First-principles data

Crystal	Space group	Case	Theory	Total magnetic moment per atom [μB per atom]	measured
D019 Fe3Ga	-	-0.8% biaxial strain in the (10-10) plane	r2SCAN	1.85	-
L10 NiFe	P4/mmm	+3% uniaxial strain along [100]	r2SCAN	1.79	unstrained NiFe (alloy, Fm-3m): saturation moment per atom = 1.64 μB (magnetic induction)